compound	space group	system	method	remark	result	measured
Sr2SnSe5	P21212	-	optB88-vdW	-	E_form -1.26 eV atom⁻¹	-
Ti₂AlN	P6₃/mmc, #194	-	r²SCANh	-	V/N 12.9 A^3/atom	-
CrB-type NbB	Cmcm	-	MS2	-	E_form -0.77 eV atom⁻¹	-
rocksalt caesium fluoride	-	single point on the r2SCAN geometry	r²SCAN0	-	calculated band gap 8.41 eV	band gap 9.9 eV
copper iron disulfide	I4̄2d, #122	-	HSE06+D3	D3 may have made this false	ω_max(Γ) with LO-TO splitting 415 1/cm	-
Na₇Co₂O₆	C2/c, #15	-	r²SCAN+D3	in its own antiferromagnetic order	net magnetization 0.00 μB/atom	-
cuprous azide	I4₁/a, #88	r2SCAN-D4 optimized structure	DFT-r2SCAN	of the electrons alone, at long wavelengths	refractive index 2.51; birefringence Δn 0.975	-
ScSI	Pmmn	-	LAK	-	V/N 31.2 A^3/atom	-
monoclinic GeP	C2/m	-	DFT-PBEsol	-	V/N 19.6 A^3/atom	volume 20.75 Å³/atom (90 K, diffraction)
celestine (strontium sulphate)	-	-	HSE06+D3	-	lattice constant a 8.282 Å; b-axis length 5.326 Å; lattice constant c 6.830 Å	a = 8.354, b = 5.346, c = 6.867 Å (diffraction, on the paper's own axes)
monoclinic lanthanum dititanate	-	-	r²SCAN+D4	-	static relative permittivity 57.3	static permittivity 60 (perovskite layer, ceramic)
Yb2Ti2O7	Fd-3m	-	BLYP	-	elastic tensor component C33 299 GPa; elastic tensor component C44 81.6 GPa; elastic tensor component C66 81.6 GPa	-